As measured, Ta4AlC3 (P63/mmc) has a shear modulus of 132 GPa, a Young's modulus of 324 GPa and a Poisson's ratio of 0.23 (β).
Q: What does RPBE give for Ta4AlC3 (P63/mmc)?
A: The modulus of elasticity in shear (isotropic) is 147 GPa, the Young's modulus (isotropic average) is 362 GPa, the aggregate Poisson's ratio is 0.234, the C11 is 426 GPa, the C12 is 145 GPa and the C13 is 137 GPa.

Q: What does B3LYP give for Na3Si17 (Fd-3m)?
A: The V/N is 20.6 Å³/atom.

Q: What does r²SCAN, corrected for spin-orbit coupling give for Cs2HgSe2 (Pbam)?
A: The E_form is -1.06 eV per atom.

Q: What does RPBE give for PdCrO2 (R-3m)?
A: The bulk modulus B is 154 GPa.

In experiments on La (P63/mmc), the bulk modulus is 24.5 GPa.
Q: What does r²SCAN0 give for dhcp lanthanum (P6_3/mmc)?
A: The bulk modulus B is 24 GPa.

As measured, CsHoZnTe3 (Cmcm) has a band gap of 2.12 eV (orthorhombic, approximate).
Task: estimate the r²SCANh result for CsHoZnTe3 (Cmcm) (remark: 4f levels left out).
Answer: calculated smallest direct band-gap energy E_g,dir 2.28 eV

Measurements on MgMoO4 (C2/m) find a volume of 13.23 Å³/atom (293 K, diffraction).
Task: estimate the vdW-DF3-opt2 result for β-magnesium molybdate.
Answer: V/N 13.5 Å³/atom

Task: estimate the BEEF-vdW result for Heusler Pd2ZrAl (Fm-3m).
Answer: E_form -0.77 eV per atom

Q: What does r²SCANh give for sodium lutetium sulfide (R-3m)?
A: The calculated E_gap is 3.30 eV.

Task: estimate the DFT (r2SCAN) result for cubic potassium tantalate (remark: the highest polar mode's).
Answer: frequency of the q = 0 transverse optical mode 530 1/cm

When MgAl2O4 (Fd-3m) is measured, the volume is 9.87 Å³/atom (diffraction).
Q: What does PET-OMat (a learned potential that was trained on PBE), at its own relaxed structure and not DFT's give for magnesium aluminate spinel (Fd-3m)?
A: The V/N is 9.7 Å³/atom.

In experiments on FeGe (P213), the saturation moment per atom is 0.5 μB (B20, bulk, field-saturated helimagnet).
Q: What does optB88-vdW give for B20 iron germanide (P2_13)?
A: The magnetic moment is 0.52 Bohr magnetons per atom.

In experiments on Rb2CuCl4 (Cmce), the volume is 28.70 Å³/atom (diffraction).
Task: estimate the DFT (r2SCAN) result for rubidium tetrachlorocuprate (Cmce).
Answer: V/N 28.6 Å³/atom

Experiment gives MoSi2 (I4/mmm) a formation enthalpy of -131.9 kJ/mol (tetragonal).
Task: estimate the rVV10 result for alpha-MoSi2 (I4/mmm).
Answer: E_form -0.34 eV per atom

Task: estimate the r²SCAN+rVV10 result for 1T-platinum disulfide.
Answer: ω_max(Γ) with LO-TO splitting 344 1/cm

In the lab, AgInO2 (R-3m) shows a volume of 14.63 Å³/atom (diffraction).
Q: What does PBE0 give for delafossite silver indium oxide?
A: The V/N is 14.8 Å³/atom.